We ran HSE06 on WAlO4 (C2/m) and found that its calculated band gap is 2.36 eV. When ZrTi3B2 (Cm) is calculated with HSE06, the calculated band gap is 0.00 eV. When MgZn2O3 (P3m1) is calculated with r²SCAN, the lattice constant a is 3.227 Å, the lattice constant c is 7.878 Å, the density is 4.747 g/cm³ and the mean distance to the nearest neighbour is 1.969 Å. We ran PBEsol on BaAg2HfTeS2Se (P1) and found that its mean electron mass is 0.94 m_e. When Co3Ni5 (P4/mmm) is calculated with r²SCAN, the volume is 10.6 Å³/atom. When C12H16Cl2AuN4O8 (P-1) is calculated with r²SCAN, the density of states within about 0.4 eV of the Fermi level is 0.066 states/eV per atom. We ran PET-OMat-S (machine-learned potential) on L12 TiCo3 (+1.5% biaxial strain in the (110) plane) and found that its energy relative to the unstrained cell is 5.500 meV/atom and its mean in-plane stress, positive in tension is 5.009 GPa. When W2CrMn3 (R-3m) is calculated with PBEsol, the density of states within about 0.2 eV of the Fermi level is 1.397 states/eV per atom, the spin polarisation near the Fermi level is -3.75 % and the largest spin moment on one atom is 0.154 μB. We ran PET-MAD-S 1.6 (machine-learned potential) on Pt2Ge3Se5 (R-3m) and found that its elastic constant C44 is 41.16 GPa, its Poisson's ratio (Hill average) is 0.336, its longitudinal speed of sound in a polycrystal is 3.776 km/s, its transverse speed of sound in a polycrystal is 1.875 km/s and its elastic Debye temperature is 231.1 K. We ran PBEsol on TiNbPd4 (C2/m) and found that its mean distance from the Nb site to its 12 nearest neighbours is 2.767 Å. When Mn2Fe3Ni3 (R-3m) is calculated with MEAM (force field), the volume is 11.7 Å³/atom. When Mg3TeSe2 (Immm) is calculated with PBEsol, the lowest optical phonon at the zone centre (negative if imaginary) is 71.69 cm⁻¹, the onset of strong absorption (10 per μm) is 3.087 eV, the reflectance at 589 nm is 27.37 %, the refractive index at 589 nm is 3.194, the extinction coefficient at 589 nm is 0.038 and the refractive index at 193 nm is 2.018. When Pb2CoTeO6 (R-3) is calculated with r²SCAN, the volume is 12.9 Å³/atom. Experimentally, Pb2CoTeO6 (Fm-3m) has a volume of 12.82 Å³/atom (diffraction). We ran HSE06 on Ir2CoPdSi2 (P3m1) (-3% biaxial strain in the (0001) plane) and found that its net moment is 0.31 μB/atom. We ran HSE03 on Ir4ZnGa3 (R-3m) and found that its calculated band gap is 0.00 eV. We ran HSE06 on NbRu4Al3 (Cmmm) (-0.8% biaxial strain in the (100) plane) and found that its density of states within about 0.2 eV of the Fermi level is 0.238 states/eV per atom, its energy relative to the unstrained cell is 2.657 meV/atom and its mean in-plane stress, positive in tension is -3.983 GPa.